Simulation summary

Within revPBE+D3(BJ), the (11-20) face of magnesium zinc oxide MgZnO2 [P-6m2] (film thickness 8.8 Å) is found to have a calculated Eg (direct) of 2.361 eV. Measurements on MgZnO2 (alloy, P63mc) find a band gap of 4.5 eV (film). A Pb_Ag center in Ag-Li-Al-Sn compound AgLi5AlSn [R3m] (1 out of 4) was studied in PBE+D3(BJ) (remark: doubtful: it includes the strain energy of another functional's geometry), where its energy of substitution equals 0.5 eV.